[r²SCAN] TiAl3 (space group I4/mmm), Au substituting for Al (site 5 of 5), 2.08% Au: D(E) averaged from about 0.4 eV below to about 0.4 eV above EF = 0.380 states/eV per atom
[BLYP] Sn2TiO4 (space group P42/mbc) (remark: doubtful: it includes the strain energy of another functional's geometry): formation enthalpy = -2.1 eV/atom
[r2SCAN+SOC] TiNbMo2N4 (space group #187): calculated E_gap = 0.0 eV
[HSE] MgH4O2At2 (space group #12), N substituting for O (N_O), 1/8 substitution: calculated largest energy gap near the Fermi level = 1.825 eV, calculated HOMO-LUMO gap = 1.715 eV, total magnetization of the cell = 1 μB, maximum atom-resolved spin moment = 0.601 μB
[PET-OMat-S (machine-learned potential)] ZrVNi4Ga2 (space group #123): cell volume per atom = 13 A^3/atom
[GGA-PBEsol] TaWC2 (space group #187), (11-20) slab, film thickness 7.4 Å: calculated E_gap = 0.0 eV
[r²SCAN] Ti5Pd2NiSi8 (space group #6), Ta substituting for Ti (Ta_Ti) (site 3 of 5), 20% Ta-doped: unit cell dimension a = 6.367 angstrom, unit cell dimension b = 3.707 angstrom, cell parameter along the c axis = 9.806 angstrom, mean distance between the dopant and its 7 nearest neighbours = 2.624 angstrom, change in average atomic volume = 0.605 %
[PBEsol+D3(BJ)] Au7Zn (space group #225), In substituting for Zn (In_Zn), 1/4 substitution: D(E) averaged from about 0.4 eV below to about 0.4 eV above EF = 0.320 states/eV per atom
[GGA-PBEsol] Ti2WCo9 (space group #160), neutral Ti on the Co site (Ti_Co) (site 2 of 3), 36-atom supercell, referenced to the pure elements: ΔEf = 0.0 eV
[r2SCAN+D3(BJ)] TaMoS4 (space group #7), 2D slab, layer number N = 1: E_vac − EF = 6.1 eV
[GGA-PBEsol] In3Al2P2N2As (space group #6): formation enthalpy = -0.2 eV/atom
[BLYP] β-MgMoO4 (space group C2/m), Au substituting for Mg (site 2 of 2), 1 in 4 (remark: doubtful): calculated largest energy gap near the Fermi level = 1.695 eV [observed: undoped MgMoO4 (C2/m): band gap 4.97 eV (single crystal, optical absorption edge)]
[HSE06+D3] TeSe2 (space group R-3m), sheet, 5 layers: ionization energy = 5.8 eV
[HSE] NbFePd14 (space group #123), neutral Fe on the Pd site (Fe_Pd) (site 4 of 5), 32-atom supercell: D(E) averaged from about 0.4 eV below to about 0.4 eV above EF = 0.491 states/eV per atom, spin polarisation of the electronic states near the Fermi level = -15.33 %, total magnetization of the cell = 12.54 μB, maximum atom-resolved spin moment = 3.844 μB
[r²SCAN] vanadium dioxide(R), F substituting for O (F_O), 1/16 substitution: D(E) averaged from about 0.4 eV below to about 0.4 eV above EF = 0.362 states/eV per atom, spin polarisation of the electronic states near the Fermi level = 99.53 %, total magnetization of the cell = 9 μB, maximum atom-resolved spin moment = 1.149 μB
[r²SCAN] pyrite-type Ir3Te8 (space group #148), Se substituting for Te (Se_Te) (4-fold site), 1/32 substitution: substitution energy = 0.2 eV